SCAN run on zinc-blende ZnS (space group F-43m), +1% biaxial strain in the (111) plane, other dimensions held finished: computed VBM–CBM gap = 2.52 eV [lab value: unstrained ZnS (zincblende, F-43m): band gap = 3.66 eV (300 K, direct)]
PBEsol run on RbAuSeSO8 (space group P1) finished: computed VBM–CBM gap = 2.01 eV
HSE06 run on BaZnCd (space group C2/m), on the lattice of BaZnIn finished: computed VBM–CBM gap = 0.00 eV
HSE06 run on ordered MgS0.2Se0.8 (space group Immm), at 8 GPa finished: computed VBM–CBM gap = 2.89 eV
r²SCAN run on La2SbTe (space group P4/mmm) finished: computed VBM–CBM gap = 0.00 eV
r2SCAN+rVV10 run on Sn3O4 (space group P2_1/c), +2% uniaxial strain along [001] finished: computed VBM–CBM gap = 2.04 eV [lab value: Sn3O4 (P21/c): band gap = 2.61 eV (nanostructure, diffuse reflectance)]
DD-PBE0 run on Be2Hg2ZnS5 (space group I-4m2) finished: computed VBM–CBM gap = 2.06 eV
N12-SX run on Cu3Cd (space group Pm-3m) finished: computed VBM–CBM gap = 0.00 eV
DD-RSH-CAM run on Mg2SnGeN4 (space group Pmn21), -1% uniaxial strain along [100] finished: computed VBM–CBM gap = 3.36 eV
HSE06+D3(BJ) run on ZrNb2WS8 (space group P3m1) finished: computed VBM–CBM gap = 0.00 eV
TM run on ordered TiTa0.5Nb0.5Ge2As2 (space group I4mm) finished: computed VBM–CBM gap = 0.00 eV
DD-PBE0 run on high-pressure clinoenstatite (MgSiO3), at 2 GPa finished: computed VBM–CBM gap = 8.63 eV [lab value: MgSiO3 (enstatite, Pbca) at ambient pressure: band gap = 8.8 eV (300 K, normal-incidence specular reflectance)]